DFT results

Zr2Mo2C3Si in P63mc / r²SCAN / ΔE_f -0.54 eV/atom
TaSbO5 in I4mm / MACE-MPA-0 (machine-learned potential) / volume per atom 19.0 Å^3/atom
SnSiGe2 in Fmm2, +3% (001) biaxial strain / optB88-vdW / DOS within ~0.2 eV of E_F 0.095 states/eV per atom / strain-induced change in total energy 13.69 meV/atom / average in-plane stress (tensile positive) 2.436 GPa
TiTaAlC in P-3m1 / GGA-PBEsol / volume per atom 13.9 Å^3/atom
TiMoN2 in Cc, -1.5% biaxial strain in the (100) plane / GGA-PBEsol / DOS within ~0.4 eV of E_F 0.403 states/eV per atom / strain-induced change in total energy 9.236 meV/atom / average in-plane stress (tensile positive) -9.598 GPa
CoPtPdZn in Pmm2, +2% (100) biaxial strain / SevenNet-l3i5 (machine-learned potential) / strain-induced change in total energy 7.659 meV/atom / average in-plane stress (tensile positive) 4.243 GPa
SmO in Fm-3m, pressurized to 12 GPa / LAK / volume per atom 15.2 Å^3/atom [experiment: SmO (Fm-3m) at ambient pressure: volume = 15.52 Å³/atom (diffraction)]
Ti3VO8 in C2/m, +1.5% uniaxial strain along [010] / GGA-PBEsol / volume per atom 10.2 Å^3/atom
LaCu2Sn2 in P4/nmm, +3% uniaxial strain along [001] / r²SCAN (remark: doubtful: the k-mesh, or the interpolation on it, may be too coarse) / DOS within ~0.2 eV of E_F 0.333 states/eV per atom
Co3Fe in Pm-3m / GGA-PBEsol / total magnetic moment per atom 1.87 Bohr magnetons per atom
InGaAlSb3 in Imm2, +1% biaxial strain in the (100) plane / LAK / computed bandgap energy 0.71 eV
WMoN2 in P3m1, -1% biaxial strain in the (0001) plane / SevenNet-0 (machine-learned potential) / volume per atom 10.2 Å^3/atom